Simulation summary

[r2SCAN meta-GGA] Si: silicon with 2 Si and 1 Sn added, structure 6eb761: net change in energy since the start = -0.69 eV
[rev-vdW-DF2] Pb6BeI14 (R3): mass per unit volume = 5.68 g/cc, formation energy ΔEcp relative to the most competing phases = 40 meV per atom
[DD-r2SCANH with spin-orbit coupling] CdI2-type germanium diiodide: DD-r²SCANH Eg(min. direct) − Eg(fundamental) = 0.00 eV
[DFT (PBE)] tetragonal Y2Rh (I4/mcm, no. 140): formation energy = -0.60 eV per atom
[DFT (PBE)] cubic SrIr2(111) slab (Fd-3m, no. 227): workfunction = 2.40 eV
[r2SCAN meta-GGA] trigonal PdPtCu (P3m1, no. 156): bulk modulus B = 207 GPa
[r2SCAN+rVV10] scheelite-type strontium chromate: total magnetic moment per atom = 0.00 μB per atom
[HSE06 hybrid DFT] stannite CuZn2GaSe4 (I-42m, no. 121): computed E_gap = 1.86 eV
[r2SCAN meta-GGA] orthorhombic TiGeSi(010) slab (Cmcm, no. 63) (remark: on (010), nearest to Ge and Ti): DFT-r2SCAN reaction barrier for H2 dissociation starting from the free molecule and clean surface = 0.85 eV, r2SCAN transition-state energy for H2 dissociation = 0.85 eV
[our DFT code (r2SCAN)] VV⁰ defect with side-site C in 3C-SiC strained by (+2%, +2%, +2%): 0–0 transition energy = 1.197 eV, Huang-Rhys factor S = 1.19, Stark dipole Δμz = -2.97 D
[DFT (PBE)] VNi (P4/mmm): volume per atom = 11.9 Å³/atom
[VASP (PBEsol with hybrid band edges)] CuBr, doped with 10^15 cm⁻³ Li, grown at 200 °C with anion share 0.8: log₁₀ of the free-hole density nh in cm⁻³ = 15.31, log₁₀ of the concentration of compensating charges in cm⁻³ = 19.27, supersaturation Δμ = -0.654 eV
[r2SCAN+rVV10] half-Heusler YAuSn: total magnetic moment per atom = 0.00 μB per atom
[DFT (PBE)] orthorhombic CeRuB2 (Pnma, no. 62): total magnetic moment per atom = 0.00 μB per atom
[r2SCAN meta-GGA] orthorhombic Ca2PtGe3 (Pmm2, no. 25): formation energy = -0.77 eV per atom
[r2SCAN+rVV10] TaV2SbO10 (P21/c): volume per atom = 13.5 Å³/atom
[r2SCAN meta-GGA] rhombohedral cesium hexafluoroaurate (R-3m, no. 166): mass per unit volume = 4.91 g/cc, formation energy ΔEcp relative to the most competing phases = 10 meV per atom, cohesion energy = 2.84 eV per atom
[HSE06+D3] Tl2Cu2GeS4 (C2): total magnetic moment per atom = 0.00 μB per atom
[r2SCAN meta-GGA] SrTh3Au2 (P4/mmm), (001) surface: specific surface energy = 0.87 J m⁻²
[RPBE] TmIn2 (Cmmm), (311) surface: energy of hydrogen adsorption with the revised Perdew–Burke–Ernzerhof (RPBE) functional = -0.46 eV
[r2SCAN+rVV10] orthorhombic BaSr2Pt3(010) slab (Cmcm, no. 63): specific surface energy = 0.48 J m⁻²
[r2SCAN+rVV10] cotunnite (lead chloride) (Pnma, no. 62): mass per unit volume = 5.97 g/cc, formation energy ΔEcp relative to the most competing phases = -754 meV per atom, cohesion energy = 3.37 eV per atom [experiment: density = 5.8 g/cm³ (cotunnite), cohesive energy = 191.2 kcal/mol, or 2.764 eV per atom (experimental atomization energy per formula unit)]
[DD-r2SCANH with spin-orbit coupling] RbGa(HPO3)2 (P-3m1): DD-r²SCANH Eg(min. direct) − Eg(fundamental) = 0.00 eV
[r2SCAN+rVV10] tetragonal Rb2Li4O3 (I4/mmm, no. 139): volume per atom = 12.6 Å³/atom
[r2SCAN+rVV10] monoclinic Be3ZnPo2Te2 (C2, no. 5): mass per unit volume = 6.35 g/cc, formation energy ΔEcp relative to the most competing phases = 22 meV per atom, cohesion energy = 3.21 eV per atom
[r2SCAN meta-GGA] BaLaMnH6 (F-43m): formation energy = -0.50 eV per atom
[our DFT code (PBE)] layer of GaInAs2 on +0%-strained Ga2AsSb, starting with the anion plane (remark: positive if it keeps its carrier in the second material): valence band discontinuity = 0.301 eV, CBM offset = -0.236 eV
[DFT (PBE)] C15 HfW2(110) slab (Fd-3m, no. 227): specific surface energy = 3.08 J m⁻²
[our DFT code (PBEsol)] In2O3: In2O3 with 4 F added and 1 O removed, in charge state −1, structure 62d910: net change in energy since the start = 0.16 eV
[r2SCAN+rVV10] trigonal NaTaTe2 (P31m, no. 157): volume per atom = 25.9 Å³/atom
[VASP (PBEsol with hybrid band edges)] aluminum-doped 4H-SiC with a doping concentration of 10^17.9 cm⁻³, annealed at 1250 °C after growth at 1400 °C, an anion share of 1 and a hydrogen pressure of 10^−3 bar (remark: hydrogen from H2 or its compound with the anion, whichever gives it the lower chemical potential): log₁₀ of the free-hole density nh in cm⁻³ = 15.82, log₁₀ of the concentration of compensating charges in cm⁻³ = 12.87, supersaturation Δμ = -0.693 eV
[r2SCAN+rVV10] NiSe2 (P-1): volume per atom = 19.0 Å³/atom [experiment: NiSe2 (Pa-3): volume = 17.65 Å³/atom (diffraction)]